First-principles data

* cubic O₂Si (Fd-3m, No. 227), ε = +2.4% along [111], all other strain components zero: GGA-PBEsol theoretical direct gap E_g,dir 5.292 eV; vs experiment: unstrained O2Si (P42/mnm): optical gap 8.75 eV (single crystal, 290 K, optical absorption threshold)
* LiBr, sheet: GGA-PBE theoretical direct gap E_g,dir 5.493 eV
* Cs2NaI3 (P-3m1): GW (G₀W₀@PBE) theoretical direct gap E_g,dir 5.566 eV
* monoclinic GaIn₃P₄ (Cm, No. 8), uniaxial strain ε = -0.5% along [001]: HSE06@PBE theoretical direct gap E_g,dir 1.338 eV; vs experiment: In0.75Ga0.25P (P63mc): band gap 1.6 eV (nanostructure, 10 K, photoluminescence assigned to band-to-band emission)
* triclinic ClPSi (P1, No. 1), uniaxial strain ε = +0.8% along [001]: HSE06@PBE theoretical direct gap E_g,dir 1.481 eV
* Al2PAs (P3m1), +3% biaxial strain in the (0001) plane: PBE+D3(BJ) theoretical direct gap E_g,dir 1.479 eV
* demicheleite-(Br) (BiBrS) (Pnma, No. 62), (100)-plane biaxial strain: -3%: LDA (VWN) theoretical direct gap E_g,dir 1.926 eV; vs experiment: BiBrS (Pnma): smallest direct gap 2.03 eV (film, photothermal deflection spectroscopy)
* BaCaHfTiO6 (I-4), -4.5% biaxial strain in the (001) plane, other dimensions held: PW91 theoretical direct gap E_g,dir 3.280 eV
* rhombohedral AlBi₂O₆Sc (R3, No. 146): GGA-PBEsol theoretical direct gap E_g,dir 1.782 eV
* rhombohedral BiFe₂LaO₆ (R3, No. 146), AFM stacking of FM (0001) layers: LDA theoretical direct gap E_g,dir 0.568 eV; vs experiment: BiFe2LaO6 (orthorhombic perovskite, Pnma): band gap 2.17 eV (ceramic, UV-Vis-NIR diffuse reflectance)
* YSc4GaN6 (Cmmm), +0.8% biaxial strain in the (010) plane: r²SCAN theoretical direct gap E_g,dir 0.796 eV
* rhombohedral AlGa₂InO₆ (R3, No. 146), (0001)-plane biaxial strain: -1%: GGA-PBE theoretical direct gap E_g,dir 2.632 eV